Simulation summary

Sn5PbS6 (No. 12); TM; formation energy -0.50 eV per atom
Ni3Rh4 (No. 8); r2SCAN; net magnetic moment 0.59 μB per atom
langasite-type Ca3Al3Si2NbO14; r2SCAN; lattice constant a 8.017 Å; lattice constant c 4.917 Å; density 3.484 g/cm³; mean distance to the nearest neighbour 1.792 Å
ZnV3 (No. 221), ferromagnetic order; PBEsol; formation energy 0.06 eV per atom
ZnNaP (No. 187); PBEsol (remark: doubtful); static dielectric constant 15.1
C31H16Br2N9 (No. 2), pressure: 3 GPa; r2SCAN+D3(BJ) (remark: doubtful: the gap is so narrow that the bands may be crossed or inverted); computed band gap 0.10 eV
TlAuCl4 (No. 12); r2SCAN+rVV10 (remark: doubtful); hole mass (harmonic mean over directions) 1.631 m_e
tetradymite (Bi2Te2S) (No. 166), [1-100]–[0001] shear strain: +2.25%; BEEF-vdW; computed band gap 0.56 eV [expt.: unstrained Bi2Te2S (R-3m): band gap 0.22 eV (polycrystal, from the Seebeck coefficient against temperature)]
LiH2I (No. 11), biaxially strained by +1.5% in the (001) plane; rev-vdW-DF2; lattice constant a 4.185 Å; lattice constant b 4.200 Å; lattice constant c 9.233 Å; density 2.780 g/cm³; mean distance to the nearest neighbour 1.753 Å; shortest distance from H to its first shell of neighbours 0.766 Å
PbCa2I6 (No. 162); PBEsol+D3(BJ); bulk modulus 21 GPa
Mg2CuPt2MnTi2 (No. 115); PBEsol; computed band gap 0.00 eV
V3Al (Pm-3n), +1.5% biaxial strain in the (001) plane; SevenNet-l3i5 (machine-learned potential); volume 13.9 Å³ per atom
SnSi6C7 (No. 44); PET-OMat-S (machine-learned potential); formation energy -0.07 eV per atom
WF4 (tungsten(IV) fluoride) (No. 139); r2SCAN+rVV10; volume 12.3 Å³ per atom
Mo2W6Ta3 (No. 12); PET-OMat-S (machine-learned potential); formation energy -0.08 eV per atom
L12 Pt3Co, ↑↑↓↓ spin order; LDA (VWN); net magnetic moment 0.00 μB per atom [expt.: Co0.25Pt0.75 (Pm-3m): saturation moment per atom 0.7 μB]